Computed values

| formula | symmetry | theory | volume [A^3/atom] | observed |
|---|---|---|---|---|
| SrCu2Si2 | I4/mmm | r2SCAN+rVV10 | 17 | volume 17.64 Å³/atom (diffraction) |
| CaMg2Si3 | P6/mmm | GGA-PBEsol | 19 | - |
| BiThI | P4/nmm, No. 129 | r2SCAN+rVV10 | 33 | - |
| GeWO$_{4}$ | C2/m, No. 12 | r2SCAN+U | 10 | - |
| In$_{3}$Sb$_{2}$Te$_{3}$ | R$\bar{3}$m, No. 166 | r2SCAN+rVV10 | 29 | - |
| ordered Sr$_{0.5}$Ca$_{0.5}$SnO$_{3}$ | R3, No. 146 | HSE | 14 | - |
| hexagonal Sb2Te | P-3m1 | r2SCAN+rVV10 | 32 | - |
| LiCdPS4 | I-4 | r2SCAN+rVV10 | 23 | - |